Computed values

Crystal  Space group  Case  Method  Result  experimental value
SnGe2O6  P-31m, trigonal  temperature: 300  r2SCAN meta-GGA  c-axis phonon thermal conductivity κph at T = 300 K (Boltzmann transport equation, r²SCAN meta-GGA) 31.64 W/m-K  -
alpha-LiAlO2  R-3m, rhombohedral  temperature: 300, grain: 20  r2SCAN+rVV10  c-axis phonon thermal conductivity κph at T = 300 K (Boltzmann transport equation, r²SCAN meta-GGA) 11.46 W/m-K  LiAlO2 (P41212): thermal conductivity 13.5 W/(m K) (300 K, experimental value quoted from Ortiz et al.)
LaSc3Te6  C2/m  temperature: 300  r2SCAN meta-GGA  c-axis phonon thermal conductivity κph at T = 300 K (Boltzmann transport equation, r²SCAN meta-GGA) 2.23 W/m-K  -
sulvanite-type Cu3VSe4  -  temperature: 300, grain: 50  r2SCAN+rVV10  c-axis phonon thermal conductivity κph at T = 300 K (Boltzmann transport equation, r²SCAN meta-GGA) 7.74 W/m-K; lattice thermal conductivity relative to bulk for a grain size of 50 nm at 300 K (dispersion-corrected r2SCAN) 35 %  thermal conductivity 5.79 W/(m K) (295 K, home-made apparatus)